monoclinic Al₄As₃Sb in Cm, No. 8, under biaxial strain of +4.5% in the (010) plane / DFT-PBEsol / a 14.22 angstrom / b-axis lattice constant 4.009 angstrom / c lattice constant 7.427 angstrom / calculated density 3.621 g cm⁻³ / avg. NN distance rNN 2.529 angstrom / shortest center-to-vertex distance in the As coordination polyhedron 2.497 angstrom
orthorhombic lead zirconate titanate 50/50 (Pb₂ZrTiO₆) in Amm2, No. 38, -1% axial strain in the [100] direction / DFT-PBEsol / a 3.976 angstrom / b-axis lattice constant 8.007 angstrom / c lattice constant 8.458 angstrom / calculated density 8.012 g cm⁻³ / avg. NN distance rNN 2.033 angstrom / shortest center-to-vertex distance in the Pb coordination polyhedron 2.446 angstrom
tetragonal SnTiPb₂O₆ in P4/mmm, No. 123 / DFT-PBE / a 4.060 angstrom / c lattice constant 8.061 angstrom / calculated density 8.459 g cm⁻³ / avg. NN distance rNN 2.156 angstrom / shortest center-to-vertex distance in the Pb coordination polyhedron 2.802 angstrom / maximum first-shell Pb–neighbour separation r_max 2.921 angstrom
tetragonal CuLiBr₂ in P4̄m2, No. 115, under biaxial strain of -0.75% in the (001) plane / PBE+D3(BJ) / a 4.096 angstrom / c lattice constant 5.208 angstrom / calculated density 4.376 g cm⁻³ / avg. NN distance rNN 2.480 angstrom / shortest center-to-vertex distance in the Li coordination polyhedron 2.480 angstrom / maximum first-shell Li–neighbour separation r_max 2.480 angstrom
monoclinic InNi₂Sb in P2₁, No. 4, at 8 gigapascals / DFT-PBE / a 4.922 angstrom / b-axis lattice constant 5.045 angstrom / c lattice constant 5.074 angstrom / calculated density 9.367 g cm⁻³ / avg. NN distance rNN 2.567 angstrom / shortest center-to-vertex distance in the In coordination polyhedron 2.589 angstrom
hexagonal NbTa₂HfN₄ in P6̄m2, No. 187, under biaxial strain of +1.2% in the (0001) plane / DFT-PBEsol / a 3.018 angstrom / c lattice constant 10.98 angstrom / calculated density 13.22 g cm⁻³ / avg. NN distance rNN 2.207 angstrom / shortest center-to-vertex distance in the N coordination polyhedron 2.187 angstrom / maximum first-shell N–neighbour separation r_max 2.248 angstrom
trigonal Zn₆SSe₄Te in P3m1, No. 156 / DFT-PBEsol / a 4.008 angstrom / c lattice constant 19.64 angstrom / calculated density 5.273 g cm⁻³ / avg. NN distance rNN 2.427 angstrom
SnGeO₄, nanosheet, uniaxially strained by -1.6% along a shortest lattice vector / DFT-PBEsol / a 2.983 angstrom / b-axis lattice constant 5.283 angstrom / avg. NN distance rNN 1.962 angstrom / thickness between the outermost atoms 2.018 angstrom / shortest center-to-vertex distance in the Sn coordination polyhedron 2.056 angstrom / maximum first-shell Sn–neighbour separation r_max 2.097 angstrom
BaCl2 in P-62m, -1% uniaxial strain along [0001] / DFT-PBEsol / a 8.043 angstrom / c lattice constant 4.556 angstrom / calculated density 4.064 g cm⁻³ / avg. NN distance rNN 3.128 angstrom / shortest center-to-vertex distance in the Ba coordination polyhedron 3.034 angstrom / maximum first-shell Ba–neighbour separation r_max 3.332 angstrom [measured: unstrained BaCl2 (Pnma): density 3.7 g/cm³; unstrained BaCl2 (hexagonal, P-62m): a = 8.113, c = 4.675 Å]
orthorhombic MoTiNbN₃ in Amm2, No. 38, under biaxial strain of +1.6% in the (001) plane / DFT-r2SCAN / a 2.851 angstrom / b-axis lattice constant 2.956 angstrom / c lattice constant 14.87 angstrom / calculated density 7.386 g cm⁻³ / avg. NN distance rNN 2.178 angstrom / shortest center-to-vertex distance in the Nb coordination polyhedron 2.188 angstrom
rhombohedral AgNaCl₂ in R3̄m, No. 166 / DFT-PBE / a 4.037 angstrom / c lattice constant 19.21 angstrom / calculated density 3.708 g cm⁻³ / avg. NN distance rNN 2.820 angstrom
monoclinic IrTi₃Si₄ in Pm, No. 6, under biaxial strain of +1% in the (001) plane / DFT-r2SCAN / a 4.964 angstrom / b-axis lattice constant 3.797 angstrom / c lattice constant 6.153 angstrom / calculated density 6.421 g cm⁻³ / avg. NN distance rNN 2.495 angstrom / shortest center-to-vertex distance in the Ir coordination polyhedron 2.499 angstrom
tetragonal Bi₂EuO₄Br in P4/mmm, No. 123, under biaxial strain of +2.4% in the (001) plane / DFT-PBE / a 4.044 angstrom / c lattice constant 9.251 angstrom / calculated density 7.835 g cm⁻³ / avg. NN distance rNN 2.469 angstrom / shortest center-to-vertex distance in the Bi coordination polyhedron 2.285 angstrom / maximum first-shell Bi–neighbour separation r_max 2.285 angstrom [measured: unstrained Bi2EuO4Br (P4/mmm): a = 3.901, c = 9.179 Å (powder X-ray diffraction)]
romarchite (stannous oxide), under biaxial strain of +1.2% in the (001) plane / PBE+D3(BJ) / a 3.884 angstrom / c lattice constant 4.709 angstrom / calculated density 6.299 g cm⁻³ / avg. NN distance rNN 2.255 angstrom / shortest center-to-vertex distance in the Sn coordination polyhedron 2.255 angstrom / maximum first-shell Sn–neighbour separation r_max 2.255 angstrom [measured: unstrained SnO (litharge type (B10), P4/nmm): a = 3.796 Å; unstrained SnO (tetragonal, P4/nmm): density 6.446 g/cm³]
trigonal ReMo₃S₅Se₃ in P3m1, No. 156, +2.4% axial strain in the [112̄0] direction / r²SCAN+D3(BJ) / a 3.222 angstrom / c lattice constant 24.91 angstrom / calculated density 6.372 g cm⁻³ / avg. NN distance rNN 2.433 angstrom / shortest center-to-vertex distance in the Re coordination polyhedron 2.365 angstrom / maximum first-shell Re–neighbour separation r_max 2.531 angstrom
PdCoSe2 in R-3m / DFT-PBE / a 3.390 angstrom / c lattice constant 22.42 angstrom / calculated density 7.218 g cm⁻³ / avg. NN distance rNN 2.375 angstrom / shortest center-to-vertex distance in the Pd coordination polyhedron 2.417 angstrom / maximum first-shell Pd–neighbour separation r_max 2.417 angstrom
orthorhombic ReTa in Cmmm, No. 65, -0.5% axial strain in the [010] direction / DFT (LDA) / a 3.146 angstrom / b-axis lattice constant 4.487 angstrom / c lattice constant 4.412 angstrom / calculated density 19.58 g cm⁻³ / avg. NN distance rNN 2.709 angstrom / shortest center-to-vertex distance in the Ta coordination polyhedron 2.709 angstrom
orthorhombic FeMn₃Cr₂ in Amm2, No. 38 / DFT-PBE / a 7.436 angstrom / b-axis lattice constant 4.584 angstrom / c lattice constant 7.883 angstrom
monoclinic Ni₄CoSi₁₀ in C2/m, No. 12 / DFT-PBEsol / a 12.59 angstrom / b-axis lattice constant 3.802 angstrom / c lattice constant 9.275 angstrom / calculated density 4.953 g cm⁻³ / avg. NN distance rNN 2.308 angstrom / interaxial angle β in the conventional cell 119.8 °
antimony(III) selenide (Sb₂Se₃), nanosheet, uniaxially strained by +1% along a shortest lattice vector / DFT-PBEsol / a 4.011 angstrom / b-axis lattice constant 9.895 angstrom / avg. NN distance rNN 2.695 angstrom / thickness between the outermost atoms 6.015 angstrom / shortest center-to-vertex distance in the Sb coordination polyhedron 2.617 angstrom / maximum first-shell Sb–neighbour separation r_max 2.988 angstrom
tetragonal Zr₂CN in P4/mmm, No. 123, under biaxial strain of -2.4% in the (001) plane / DFT-PBE / a 3.213 angstrom / c lattice constant 4.700 angstrom / calculated density 7.136 g cm⁻³ / avg. NN distance rNN 2.272 angstrom / shortest center-to-vertex distance in the N coordination polyhedron 2.272 angstrom / maximum first-shell N–neighbour separation r_max 2.350 angstrom
monoclinic titanium orthosilicate (TiSiO₄) in C2, No. 5, under biaxial strain of +2% in the (001) plane / DFT-PBEsol / a 5.705 angstrom / b-axis lattice constant 9.880 angstrom / c lattice constant 8.884 angstrom / calculated density 1.856 g cm⁻³ / avg. NN distance rNN 1.671 angstrom / shortest center-to-vertex distance in the O coordination polyhedron 1.613 angstrom
tetragonal V₂O₂Te in I4₁md, No. 109 / DFT-PBEsol / a 5.702 angstrom / c lattice constant 9.370 angstrom / calculated density 5.701 g cm⁻³ / avg. NN distance rNN 2.017 angstrom / shortest center-to-vertex distance in the Te coordination polyhedron 2.666 angstrom / maximum first-shell Te–neighbour separation r_max 2.666 angstrom
PtNiSi2 in Pmn21, +0.75% uniaxial strain along [010] / DFT-PBE / a 3.506 angstrom / b-axis lattice constant 5.444 angstrom / c lattice constant 5.830 angstrom / calculated density 9.249 g cm⁻³ / avg. NN distance rNN 2.367 angstrom / shortest center-to-vertex distance in the Ni coordination polyhedron 2.369 angstrom
Cu2TlSe2 in I4/mmm / DFT-PBEsol / a 3.782 angstrom / c lattice constant 14.13 angstrom / calculated density 8.046 g cm⁻³ / avg. NN distance rNN 2.618 angstrom [measured: a = 3.852 Å (X-ray diffraction)]
monoclinic RuNi₂FeSi₄ in Pm, No. 6, at 6 gigapascals / DFT-PBEsol / a 5.431 angstrom / b-axis lattice constant 2.880 angstrom / c lattice constant 6.001 angstrom / calculated density 6.839 g cm⁻³ / avg. NN distance rNN 2.291 angstrom / mean Fe-site bond distance (CN = 6) 2.304 angstrom
orthorhombic MoTi₃Si₃Ge in Pmm2, No. 25, under biaxial strain of +1.2% in the (001) plane / DFT-PBEsol / a 3.541 angstrom / b-axis lattice constant 4.475 angstrom / c lattice constant 7.422 angstrom / calculated density 5.597 g cm⁻³ / avg. NN distance rNN 2.551 angstrom / shortest center-to-vertex distance in the Ge coordination polyhedron 2.599 angstrom
trigonal GaAlN₂ in P3m1, No. 156 / DFT-r2SCAN / a 3.143 angstrom / c lattice constant 5.093 angstrom / calculated density 4.752 g cm⁻³ / avg. NN distance rNN 1.906 angstrom / shortest center-to-vertex distance in the Ga coordination polyhedron 1.932 angstrom / maximum first-shell Ga–neighbour separation r_max 1.962 angstrom
tetragonal Ru₂NbTa in P4mm, No. 99, under biaxial strain of +4.5% in the (110) plane / DFT-r2SCAN / a 3.046 angstrom / c lattice constant 28.52 angstrom / calculated density 12.01 g cm⁻³ / avg. NN distance rNN 2.652 angstrom / shortest center-to-vertex distance in the Ru coordination polyhedron 2.589 angstrom / maximum first-shell Ru–neighbour separation r_max 3.484 angstrom
tetragonal Ni₄PtFe₅ in P4/mmm, No. 123 / DFT-PBEsol / a 2.543 angstrom / c lattice constant 17.62 angstrom / calculated density 10.34 g cm⁻³ / avg. NN distance rNN 2.489 angstrom
Y2ScAlO6 in P-6m2, at 3 GPa / DFT-PBEsol / a 3.491 angstrom / c lattice constant 11.66 angstrom / calculated density 4.665 g cm⁻³ / avg. NN distance rNN 1.998 angstrom / shortest center-to-vertex distance in the Al coordination polyhedron 1.783 angstrom / maximum first-shell Al–neighbour separation r_max 1.783 angstrom
GeSb2Se2Te2, sheet / rVV10 / a 4.176 angstrom / avg. NN distance rNN 2.908 angstrom / thickness between the outermost atoms 11.03 angstrom / shortest center-to-vertex distance in the Te coordination polyhedron 3.013 angstrom / maximum first-shell Te–neighbour separation r_max 3.211 angstrom